compound  symmetry  case  experiment  method  cell volume per atom [Å3/atom]
CsNaInBi  R3m  -  -  hybrid DFT (HSE06)  42.5
InS  P4_12_12  -  InS (Pnnm): volume 23.29 Å³/atom (diffraction)  DFT (r2SCAN)  33.5
Pb2Cd4Se3Te3  Cm  -  -  hybrid DFT (HSE06)  33.9
NbV4Co  F-43m  -  -  optPBE-vdW  14.2
BaMgYTaO6  F-43m  -  -  DFT-PBEsol  12.6
Ca4Ni4Si3Ge  R3  (0001) in-plane biaxial strain of +4.5%  -  DFT-PBEsol  19.7
Li3PTe2S2  Pc  -  -  DFT-PBEsol  23.6
V2MoO8  Cmm2  +1.5% uniaxial strain along [100]  unstrained V2MoO8 (Cmm2): volume 13.18 Å³/atom (diffraction)  PBEsol+U  12.9
Bi8TeSe3O2  Pm  -  -  r2SCAN+D3(BJ)  29.4
TiAg8  I4/mmm  -  -  EAM (force field)  17.2
MgCd2SeTe2  Immm  -  -  SevenNet-0 (machine-learned potential)  26.6
C10H10Br2N2Pd  C2/m  (100) in-plane biaxial strain of -1%  -  rVV10  11.7